According to GGA-PBEsol, Ca$_4$PAsI$_2$ [P2/m, monoclinic] has a hole conductivity effective mass (directional harmonic mean) of 0.603 m0, a G$_{Hill}$ of 22.15 GPa, a polycrystalline Young's modulus (Hill) of 54.97 GPa, a ν$_{VRH}$ of 0.241, a polycrystalline longitudinal elastic wave velocity v$_l$ of 4.186 km s⁻¹ and a transverse sound velocity v$_t$ of the polycrystalline aggregate of 2.447 km s⁻¹.
At the r2SCAN0 level, AlGa$_2$Te$_3$ [C2/m, monoclinic] (uniaxial strain ε = +1.2% along [010]) shows a calculated minimum vertical band gap of 2.667 eV.
According to vdW-DF3-opt2, ZrZn$_2$O$_4$ [Imma, orthorhombic] has a volume per atom of 12 Å^3/atom.
At the r2SCAN+rVV10 level, NiPt [R-3m, rhombohedral] shows a DOS within ~0.2 eV of E$_F$ of 0.624 states/eV per atom, a ⟨v$_F$⟩ of 5.464 10⁵ m/s, an electron spin polarization in an energy window around E$_F$ of -43.57 % and a highest spin moment of any atom of 0.975 Bohr magnetons. When Ni0.5Pt0.5 (alloy, Fm-3m) is measured, the ordered moment is 0.28 μB (for Ni, magnetic diffuse neutron scattering).